CaAs2Se4 (space group P21/c, monoclinic) by r²SCAN -> volume per atom 27.9 Å³ per atom
Hf3In2Ga (space group P4/mmm, tetragonal) by r²SCAN -> volume per atom 20.2 Å³ per atom
CaLaCuMnO6 (space group Pc, monoclinic) by r²SCAN+rVV10 -> volume per atom 10.9 Å³ per atom
SrLa2MnAl2O9 (space group I4/mmm, tetragonal) by HSE -> volume per atom 10.8 Å³ per atom
Hg4PoTe3 (space group P-43m, cubic) by r²SCAN+rVV10 -> volume per atom 35.5 Å³ per atom
Nb2Cr2C3 (space group R-3m, rhombohedral) by r²SCAN -> volume per atom 11.1 Å³ per atom
Sr3(AsO4)2 (space group R-3m, rhombohedral) by r²SCAN+rVV10 -> volume per atom 13.7 Å³ per atom
L21 Ni2ZrSn by r²SCAN -> volume per atom 15.4 Å³ per atom [measured: volume 15.45 Å³/atom (diffraction)]
K2Na2Li2Co2O5 (space group P42/mnm) by r²SCAN+U -> volume per atom 14.5 Å³ per atom
Ag3Al (space group Pmma, orthorhombic), spin-unpolarized by r²SCAN -> volume per atom 16.7 Å³ per atom
LaSc2Ge3 (space group Cmcm) by r²SCAN -> volume per atom 21.9 Å³ per atom
Cs2KOsO6 (space group P-421m, tetragonal) by r²SCAN -> volume per atom 18.7 Å³ per atom
Ga2TiS5 (space group C2/m, monoclinic) by r²SCAN+rVV10 -> volume per atom 20.3 Å³ per atom
Mg3VN2Se2 (space group P21/c, monoclinic) by r²SCAN+rVV10 -> volume per atom 16.0 Å³ per atom
V12Si5O24 (space group C2, monoclinic) by r²SCAN+U -> volume per atom 10.2 Å³ per atom
CdTeO2F2 (space group Cmcm, orthorhombic) by r²SCAN -> volume per atom 15.4 Å³ per atom
La2PtO5 (space group C2/m, monoclinic) by r²SCAN+rVV10 -> volume per atom 15.3 Å³ per atom
RbK2ZrTeBrF4 (space group I4mm, tetragonal) by r²SCAN -> volume per atom 27.6 Å³ per atom
VWC2 (space group P63/mmc, hexagonal) by r²SCAN -> volume per atom 9.7 Å³ per atom
ordered W0.5Mo0.5N2 (space group F-43m, cubic) by r²SCAN -> volume per atom 25.5 Å³ per atom
Y3SbAs2 (space group P-3m1, trigonal) by r²SCAN -> volume per atom 26.3 Å³ per atom
TbFe4Ge2 (space group P42/mnm) by r²SCAN -> volume per atom 15.2 Å³ per atom
Fe3O4 (space group I212121, orthorhombic) by r²SCAN+U -> volume per atom 10.8 Å³ per atom [measured: Fe3O4 (Fd-3m): volume 10.54 Å³/atom (12 K, diffraction)]
WNF (space group P21/c, monoclinic), spin-unpolarized by r²SCAN -> volume per atom 12.4 Å³ per atom
Zr2GeO2 (space group Cmcm) by r²SCAN -> volume per atom 15.0 Å³ per atom
ZrSn2O6 (space group P21/c) by r²SCAN+rVV10 -> volume per atom 12.1 Å³ per atom
ScCo2Ge (space group Fm-3m, cubic) by r²SCAN -> volume per atom 13.2 Å³ per atom
Rh2GeS5 (space group C2/c, monoclinic) by r²SCAN+rVV10 -> volume per atom 18.0 Å³ per atom
Ti2PdIn (space group I4/mmm) by GGA-PBEsol -> volume per atom 16.6 Å³ per atom
ZnHf2O5 (space group P21/c, monoclinic) by r²SCAN -> volume per atom 11.5 Å³ per atom
ordered Rb0.6Li0.4I (space group Pnma, orthorhombic) by r²SCAN -> volume per atom 41.6 Å³ per atom
In2RuO6 (space group P21212, orthorhombic) by r²SCAN -> volume per atom 12.2 Å³ per atom